DFT results

[MS2] Ca2TaCo4Si3 (P-4m2): DOS near EF (about ±0.2 eV) = 0.665 states/eV per atom
[vdW-DF2] Sr₂PdLi (P4/mmm, tetragonal): elastic-constant Debye temperature TD = 190.2 K
[DFT-PBEsol] Cr₅NiTe₈ (P2/m, monoclinic), (001) in-plane biaxial strain of -1.5%, no out-of-plane cell relaxation: DOS near EF (about ±0.4 eV) = 0.525 states/eV per atom, spin polarization near the Fermi level = 31.75 %, largest atomic spin magnetic moment = 2.907 μB, E(ε) − E(0) = 4.641 meV atom⁻¹, mean biaxial stress (tension positive) = -2.209 GPa
[MACE-MPA-0 (machine-learned potential)] MoNi3 (Pmmn), +2.4% biaxial strain in the (001) plane: mean atomic volume = 12.3 Å³ per atom; vs lab value: unstrained MoNi3 (Pmmn): volume 11.90 Å³/atom (diffraction)
[hybrid DFT (HSE06)] Hg4ZnSeTe4 (I-4m2): calculated bandgap = 0.29 eV
[DFT (r2SCAN)] Nd₃FeSn (Pm3̄m, cubic) (remark: doubtful): DOS near EF (about ±0.2 eV) = 2.301 states/eV per atom, spin polarization near the Fermi level = 90.12 %, largest atomic spin magnetic moment = 3.092 μB
[hybrid DFT (HSE06)] SnSi₄ (I4̄m2, tetragonal), (001) in-plane biaxial strain of +2%, no out-of-plane cell relaxation: calculated bandgap = 0.85 eV
[hybrid DFT (HSE06)] Ni₂CuAl₆ (Immm, orthorhombic): calculated bandgap = 0.00 eV
[GFN1-xTB (tight binding)] Sn₄SiCGe₄ (P1, triclinic), +1% (001) biaxial strain: mean atomic volume = 23.4 Å³ per atom
[DFT (r2SCAN)] calcium pyroniobate (C2/m, monoclinic), -2% (001) biaxial strain: calculated bandgap = 4.56 eV; vs lab value: unstrained Ca2Nb2O7 (phase not stated): band gap 4.3 eV (powder)
[DFT-PBEsol] Na₆CdSn₂ (C2/m, monoclinic): mean atomic volume = 28.4 Å³ per atom
[DFT-PBEsol] Sn2GeSiN4 (I-4): calculated bandgap = 0.00 eV
[hybrid DFT (HSE06)] indium vanadate (I4₁/a, tetragonal): a = 4.881 angstrom, cell length c = 11.05 angstrom, density = 5.799 g cm⁻³, mean NN distance = 1.800 angstrom, shortest center-to-vertex distance in the V coordination polyhedron = 1.718 angstrom, longest center-to-vertex distance in the V coordination polyhedron = 1.718 angstrom; vs lab value: InVO4 (phase not stated): density 4.61 g/cm³ (crystalline phase)
[DFT (r2SCAN)] Ir₇In (Fm3̄m, cubic): heat of formation = 0.01 eV per atom
[r2SCAN+D3(BJ)-ATM] C4H11NO2S (Pmn21), +1.12% shear strain between [100] and [001]: hole conductivity effective mass (directional harmonic mean) = 1.508 m0, E(ε) − E(0) = 0.046 meV atom⁻¹, shear stress = 0.160 GPa
[hybrid DFT (HSE06)] hafnium germanate (I4₁/amd, tetragonal): calculated smallest direct gap = 6.293 eV